DFT results

Zr7TaC4 (P3m1)
functional: r2SCAN
theoretical density: 7.115 g/cm³
nearest-neighbor distance averaged over all atoms: 2.257 Å
lattice parameter a: 6.600 Å
unit-cell edge length c: 5.368 Å
average nearest-neighbor distance around Zr (CN = 3): 2.308 Å
average nearest-neighbor distance around Ta (CN = 3): 2.164 Å

(100)-oriented LaO2 surface (P-1, triclinic), 8.8 Å film
functional: HSE06
vacuum work function: 5.42 eV

Pb2CdSnTe4 (R3m, rhombohedral)
functional: vdW-DF-cx
computed bandgap energy: 0.22 eV

(110)-oriented HfNbMnCo surface (F-43m, cubic), 6.5 Å film
functional: optB88-vdW
remark: doubtful: it includes the strain energy of another functional's geometry
E_surf: 2.54 J/m2

DyFe4Cu3O12 (Im-3, cubic)
functional: PBEsol
lattice parameter a: 7.089 Å
expt.: a = 7.314 Å (300 K, diffraction)

trititanium aluminide (Ti3Al) (I4/mmm, tetragonal)
functional: r2SCAN
lattice parameter a: 3.959 Å
unit-cell edge length c: 8.491 Å

BaSrCu2O8 (P1)
functional: PBEsol
remark: doubtful: it relaxed to a cell whose proportions differ from the given one's by over 8%
effective mass of electrons: 1.67 m₀

ZrTiAs2 (R3m, rhombohedral), neutral V_Ti, 28-atom cell, from the pure elements
functional: GAM
remark: doubtful: it includes the strain energy of another functional's geometry
ΔE_f: 1.45 eV

BiSb3Te3 (C2/m, monoclinic), S_Te (next to 3 Sb), 1 in 18
functional: rVV10
substitutional energy: -0.16 eV

Ti3Au5 (P4/mmm), (110) surface, 9.6 Å film
functional: r2SCAN
remark: doubtful
net spin moment: 0.34 Bohr magnetons per atom

(110)-oriented Ru4CuAl5 surface (P4/mmm, tetragonal), 8.5 Å film
functional: HSE06
vacuum work function: 4.77 eV

Rb2HgGeSe4 (I-42m, tetragonal)
functional: r2SCAN+D3(BJ)+SOC
hole effective mass m_h* harmonically averaged over directions: 0.712 m₀

(100)-oriented Pd8As2P surface (C2/m, monoclinic), 13.5 Å film
functional: optB88-vdW
computed bandgap energy: 0.00 eV

BaSrAl4O8 (Imm2, orthorhombic), neutral V_O (site 3 of 3), 28-atom cell, from the pure elements
functional: PBEsol
ΔE_f: 6.10 eV

Sc2HfN3 (P-3m1, trigonal)
functional: LDA
near-Fermi-level density of states (DOS, window half-width ≈ 0.4 eV): 0.181 states/eV per atom

carborundum (SiC) (P3m1, trigonal), Te_Si (site 4 of 5), 1 in 20
functional: HSE06
substitutional energy: 7.80 eV